Calculated properties

Co$_2$Mo in Fd$\bar{3}$m (keeping the TaCo$_2$ lattice) was studied in PBE, where its theoretical band gap equals 0.00 eV.
Within PW91, orthorhombic ZnGeN2 in Pna21 (+4.5% biaxial strain in the (001) plane) is found to have a theoretical band gap of 1.35 eV. When unstrained ZnGeN2 (orthorhombic, Pna21) is measured, the band gap is 3.3 eV.
Within r2SCAN, TiWRh3Co3 in P-4m2 is found to have a theoretical band gap of 0.00 eV.
Within rSCAN, Br$_2$H$_2$K$_2$Sr in P4/mmm (keeping the K$_2$CaH$_2$Br$_2$ lattice) is found to have a theoretical band gap of 3.24 eV.
Within LDA, a two-dimensional structure of ReWSe₄ is found to have a theoretical band gap of 0.00 eV.
SSe$_7$W$_4$ in P3m1 was studied in PBE+D3(BJ), where its theoretical band gap equals 0.73 eV.
Within HSE06@PBE, Li$_2$O$_3$Te in C2/c (-3.6% biaxial strain in (001), no Poisson relaxation) is found to have a theoretical band gap of 4.39 eV.
AlGaSb$_2$ in R3m was studied in revPBE, where its theoretical band gap equals 0.16 eV.
kesterite-type Cu$_2$S$_4$SnZn (-3% uniaxial deformation along [001]) was studied in GLLB-SC, where its theoretical band gap equals 1.08 eV.
Within HSE06, GeMg$_2$O$_4$Zn in P4mm (keeping the Mg$_2$CdZnO$_4$ lattice) (remark: doubtful: the step to a band edge, which was taken from another method's bands, may not hold here) is found to have a theoretical band gap of 0.45 eV.
Within LDA, Al$_4$As$_3$P in R3m (ε$_{biax}$ = -1.5% in the (0001) plane) is found to have a theoretical band gap of 1.24 eV.
Within HSE06@PBE, AlGaN$_2$ in P3m1 (ε$_{biax}$ = +3% in the (0001) plane) is found to have a theoretical band gap of 3.41 eV.
N$_8$Si$_3$Zr$_3$ in C2 was studied in PBEsol, where its theoretical band gap equals 1.52 eV.
monoclinic AlNbO$_4$ in C2/m was studied in GW (G0W0 from PBE), where its theoretical band gap equals 5.71 eV.
spinel Al$_2$CdS$_4$ was studied in HSE06@PBE, where its theoretical band gap equals 3.51 eV. Experiment gives Al2CdS4 (I-4) an optical gap of 3.94 eV (assuming a direct transition, at 85 K, from optical transmittance and reflectance, on a single crystal).
Within LDA, GeO$_2$ in I$\bar{4}$m2 is found to have a theoretical band gap of 3.59 eV. Experimentally, GeO2 (amorphous) has an optical gap of 5.6 eV (absorption edge, fused glass).
Within HSEsol, BiSb$_3$Se$_4$Te$_2$ in Pm (ε$_{biax}$ = +1.5% in the (001) plane) is found to have a theoretical band gap of 0.49 eV.
Within PW91, CoGeNiSi in P2$_1$ (ε$_{biax}$ = -1.5% in the (100) plane) is found to have a theoretical band gap of 0.00 eV.
Hg$_2$SSe in P3m1 (ε$_{biax}$ = -2.4% in the (0001) plane) was studied in LAK, where its theoretical band gap equals 0.00 eV.
Within LDA (VWN), InN$_4$Sc$_3$ in C2/m (ε$_{biax}$ = +2% in the (001) plane) is found to have a theoretical band gap of 0.88 eV.
MoS$_8$W$_3$ in Imm2 (ε$_{biax}$ = -3% in the (010) plane) was studied in rVV10, where its theoretical band gap equals 0.87 eV. As measured, Mo0.25W0.75S2 (alloy, P63/mmc) has a band gap of 2.27 eV (1 layer, 300 K, scanning tunnelling spectroscopy).
Rb2CdSeSO6 in R-3m (R-3m order with 100% unlike pairs) was studied in PBEsol, where its theoretical band gap equals 3.39 eV.
Within GW (G0W0 from PBE), Hf$_2$O$_8$SiTi in I$\bar{4}$m2 is found to have a theoretical band gap of 6.11 eV.
HfNiSi in F-43m was studied in HSE06, where its theoretical band gap equals 0.92 eV.
Within PBE0@PBE, CdMgO$_{10}$Zn$_8$ in P3m1 (+2% uniaxial deformation along [1$\bar{1}$00]) is found to have a theoretical band gap of 2.48 eV.
Al$_4$SSe$_3$ in P3m1 was studied in LDA (VWN), where its theoretical band gap equals 1.14 eV.
Within HSE06@PBE, AlInO$_3$ in R32 is found to have a theoretical band gap of 4.17 eV.
Within PBEsol, AsHgNSn in R3m (keeping the CdSnNAs lattice) is found to have a theoretical band gap of 0.00 eV.
Within PBE+D3(BJ), Nb$_2$O$_5$ in Pmmn (keeping the V$_2$O$_5$ lattice) is found to have a theoretical band gap of 2.46 eV. As measured, Nb2O5 (phase not stated) has a band gap of 3.4 eV (n-type).
Within PW91, Li2CdSiTe4 in I-4 (+6.75% shear strain between [100] and [001]) is found to have a theoretical band gap of 1.47 eV.
HgSeTe$_2$Zn$_2$ in P3m1 (ε$_{biax}$ = +1.5% in the (10$\bar{1}$0) plane) was studied in r²SCANh, where its theoretical band gap equals 0.87 eV.
A nanosheet of HfS$_2$Se$_2$Ta was studied in PBEsol, where its theoretical band gap equals 0.00 eV.